Simulation summary

r2SCAN gives VWC2 (R3m) a V/N of 9.7 Å³/atom.
r2SCAN gives Na2Hf2As2O (I4/mmm) a V/N of 20.2 Å³/atom.
r2SCAN+rVV10 predicts that rock-salt LaP (Fm-3m) has a V/N of 27.7 Å³/atom. Measurements on it find a volume of 27.34 Å³/atom (diffraction).
HSE06 predicts that lithium orthogermanate (Cmcm) has a theoretical energy band gap of 6.23 eV.
r2SCAN predicts that VCo4Be5 (P4/mmm) has a modulus of elasticity in shear of 106 GPa and a Young's modulus E of 269 GPa.
PBE predicts that Rb2MnTe2 (Ibam) has a V/N of 40.2 Å³/atom. When it is measured, the volume is 39.08 Å³/atom (diffraction).
a learned potential, in random cells that it relaxed and DFT didn't gives Lu2Fe3Al (P63/mmc) (pair: Al Fe) a MLFF-predicted energy of ordering for MLFF-relaxed structures not relaxed in DFT of 17 meV/atom.
PBE gives Sr2Fe2O5 (Ima2) a V/N of 13.8 Å³/atom. Experiment gives Sr2Fe2O5 (Ima2) a volume of 13.57 Å³/atom (diffraction).
r2SCAN+U predicts that bismuth cobaltite (Cc) has a magnetisation μ0M of 0.00 T and an energy of the lowest non-ferromagnetic order relative to the ferromagnetic state of -86 meV per magnetic atom.
r2SCAN predicts that V7O5 (I4/mmm) has a formation enthalpy of -1.84 eV per atom.
r2SCAN+rVV10 gives CdMn3S4 (Pmn2_1) (remark: the magnetic order is undecided) a magnetic moment per atom of 0.00 μB/atom.
PBE predicts that YPt2Sn (P6_3/mmc) has a formation enthalpy of -1.00 eV per atom.
r2SCAN gives BaAuRuO5 (Imma) a V/N of 14.3 Å³/atom.
r2SCAN predicts that BaRuP (P4/nmm) has a B0 of 39 GPa.
PBEsol+U+V (U and V by linear response) predicts that manganese sesquioxide (Cc) (element: Mn) has a largest atomic magnetic moment from PBEsol+U+V of 3.54 μB.
r2SCAN predicts that dichromium phosphide (P-62m) (non-spin-polarized) has a V/N of 11.3 Å³/atom. In experiments on Cr2P (Imm2), the volume is 12.10 Å³/atom (diffraction).
r2SCAN+U predicts that TiTcO4 (C2/m) has a magnetic moment per atom of 0.00 μB/atom.
r2SCAN predicts that BaHgPb (P3m1) has a formation enthalpy of -0.60 eV per atom.
r2SCAN+rVV10 gives CdI2-type SiS2 (P-3m1) a V/N of 18.3 Å³/atom. In the lab, SiS2 (I-42d) shows a volume of 21.34 Å³/atom (diffraction).
r2SCAN predicts that LiSrCaFeN2 (P4_2/m) has a maximum local magnetic moment of 2.43 μB, a magnetisation μ0M of 0.00 T and an energy of the lowest non-ferromagnetic order relative to the ferromagnetic state of -1 meV per magnetic atom.
a learned potential, on a structure that the potential relaxed and DFT didn't predicts that Ag3BiRuVO8 (P1) has a V_MLIP (MLIP-relaxed geometry, not DFT-relaxed) of 13.88 Å³/atom, an E_f (MLIP energy and geometry, not DFT-relaxed) of -1.038 eV per atom and a MLIP energy above competing phases (MLIP-relaxed structure, no DFT relaxation) of 80 meV/atom.
r2SCAN predicts that potassium aurate (Pmmm) has a formation enthalpy of -0.91 eV per atom.
r2SCAN gives full-Heusler Fe2TaGa (non-spin-polarized) a D_calc of 11.95 g cm⁻³ and an E_coh of 5.18 eV per atom.
r2SCAN gives K2GeF6 (P-3m1) a D_calc of 3.50 g cm⁻³, a ΔE vs. competing phases of -76 meV/atom and an E_coh of 4.21 eV per atom. As measured, K2GeF6 (P-3m1) has a density of 3.32 g/cm³.
r2SCAN+U gives CoFeReO6 (P42nm) a D_calc of 6.85 g cm⁻³ and a ΔE vs. competing phases of 77 meV/atom.
r2SCAN+U gives Mn3TiO6 (R3) a magnetic moment per atom of 0.00 μB/atom.
r2SCAN predicts that Mn4Fe5Co (P4/nmm) has a maximum local magnetic moment of 3.33 μB, a magnetisation μ0M of 1.45 T, an absolute value of the spin polarization at EF of 34 % and an energy of the lowest non-ferromagnetic order relative to the ferromagnetic state of -84 meV per magnetic atom.
r2SCAN predicts that NbO2F (P3m1) has a theoretical energy band gap of 2.76 eV. In the lab, NbO2F (alloy, Pm-3m) shows a band gap of 3.1 eV (diffuse reflectance).
PBE gives BiI3 (P63/m) a D_calc of 4.21 g cm⁻³, a ΔE vs. competing phases of 81 meV/atom and an E_coh of 2.02 eV per atom. In experiments on BiI3 (R-3), the cohesive energy is 1.62 eV per atom (heats of formation). In experiments on BiI3 (hexagonal, R-3), the density is 5.8 g/cm³ (298 K).
r2SCAN+U gives CdMnCrO4 (C2/c) a maximum local magnetic moment of 3.35 μB, a magnetisation μ0M of 0.00 T and an energy of the lowest non-ferromagnetic order relative to the ferromagnetic state of -19 meV per magnetic atom.
r2SCANh gives Na2GeO3 (C2/m) a V/N of 10.3 Å³/atom. As measured, Na2GeO3 (Cmc21) has a volume of 13.78 Å³/atom (diffraction).
PBE gives Ba2EuMg3Ag3 (Amm2) a maximum local magnetic moment of 6.83 μB, a magnetisation μ0M of 0.00 T, an absolute value of the spin polarization at EF of 0.0 % and an energy of the lowest non-ferromagnetic order relative to the ferromagnetic state of -1 meV per magnetic atom.